| compound | space group | method | largest share of its atoms other than O and H that dissolve or leave as gas at pH 14 from 0.6 to 1.5 V [%] | volume of the solids with oxygen that it turns into where it is least stable at pH 14 from 0.6 to 1.5 V, over its own | largest driving force to decompose in water at pH 14 from 0.6 to 1.5 V [eV per atom] |
|---|---|---|---|---|---|
| Ni₄Nb₂O₉ | #60 | a Pourbaix diagram (r2SCAN+U, with tabulated energies of ions and oxides) | 100 | 0.8 | 0.13 |
| SrCu₃Mn₄O₁₂ | #204 | a Pourbaix diagram (r2SCAN, with tabulated energies of ions and oxides) | 100 | 0.0 | 0.14 |